r²SCAN+U run on TlAlVF6 [Imma, orthorhombic] finished: ΔHf = -3.2 eV per atom
DFT-r2SCAN run on Sc6RhIn2 [P-62m, hexagonal] finished: ΔHf = -0.5 eV per atom
DFT-r2SCAN run on BaZn5Ga7 [Imm2, orthorhombic] finished: ΔHf = -0.1 eV per atom
r²SCAN+rVV10 run on KC6OF5·2H2O [C2/c, monoclinic] finished: ΔHf = -1.1 eV per atom
DFT-r2SCAN run on Sr2ZrTiO6 [P4mm] finished: ΔHf = -3.5 eV per atom
DFT-r2SCAN run on SrMg3Cu2 [P6/mmm, hexagonal] finished: ΔHf = -0.1 eV per atom
DFT-r2SCAN run on LaNi2Pt [R-3m, rhombohedral] finished: ΔHf = -0.6 eV per atom
DFT-r2SCAN run on La2Ag4Zn5 [Fmmm, orthorhombic] finished: ΔHf = -0.3 eV per atom
DFT-r2SCAN run on Ca3Mg5Si8O24 [P1, triclinic] finished: ΔHf = -3.2 eV per atom
DFT-r2SCAN run on Y2NiAs2 [P63/mmc, hexagonal] finished: ΔHf = -1.4 eV per atom
DFT-r2SCAN run on Y3Zr2NbN6 [C2/m] finished: ΔHf = -1.8 eV per atom
DFT-r2SCAN run on LiPbF3 [R3c, rhombohedral] finished: ΔHf = -2.8 eV per atom
r²SCAN+rVV10 run on ordered W0.75Mo0.25SeS [P3m1, trigonal] finished: ΔHf = -0.8 eV per atom
DFT-r2SCAN run on Y8Cu3Si3S21 [P21, monoclinic] finished: ΔHf = -1.6 eV per atom
DFT-r2SCAN run on HoCo4B [P6/mmm, hexagonal] finished: ΔHf = -0.2 eV per atom
DFT-r2SCAN run on LiBaRh2As2 [P-3m1, trigonal] finished: ΔHf = -0.9 eV per atom
r²SCAN+rVV10 run on InAlP2S8 [P222] finished: ΔHf = -0.5 eV per atom
DFT-r2SCAN run on SrHf15O31 [P1] finished: ΔHf = -3.7 eV per atom
r²SCAN+U run on Fe2Mo3O12 [Pbcn, orthorhombic] finished: ΔHf = -1.9 eV per atom; vs experiment: Fe2Mo3O12 (P21/c): formation enthalpy = -702 kcal/mol (298 K)
r²SCAN+rVV10 run on Rb2Sr2NpS6 [C2/m] finished: ΔHf = -1.8 eV per atom
DFT-r2SCAN run on TiOsSi [Ima2, orthorhombic] finished: ΔHf = -0.8 eV per atom
r²SCAN+rVV10 run on Rb4SiSe4 [P42/nmc] finished: ΔHf = -1.2 eV per atom
DFT-r2SCAN run on K3CmSi2O7 [P63/mmc, hexagonal] finished: ΔHf = -2.9 eV per atom
DFT-r2SCAN run on Pd2P2O7 [C2/m] finished: ΔHf = -1.6 eV per atom
r²SCAN+rVV10 run on C14H11Br2N3O2 [P-1] finished: ΔHf = 0.0 eV per atom
DFT-r2SCAN run on OsCd2H6 [Fm-3m, cubic] finished: ΔHf = 0.0 eV per atom
r²SCAN+U run on BaSr7Mn3Ti5O24 [Cm] finished: ΔHf = -3.1 eV per atom
DFT-r2SCAN run on FrLa(SeO3)2 [C2/c, monoclinic] finished: ΔHf = -1.9 eV per atom
r²SCAN+rVV10 run on CoAuTe4 [P2/m, monoclinic] finished: ΔHf = -0.1 eV per atom
DFT-r2SCAN run on TbYAg2Se4 [Cmm2, orthorhombic] finished: ΔHf = -1.4 eV per atom
DFT-r2SCAN run on RbClO4 [Pnma] finished: ΔHf = -0.7 eV per atom; vs experiment: formation enthalpy = -437.2 kJ/mol (298.15 K, evaluated thermochemical table)
DFT-r2SCAN run on PrScS3 [Pnma, orthorhombic] finished: ΔHf = -2.3 eV per atom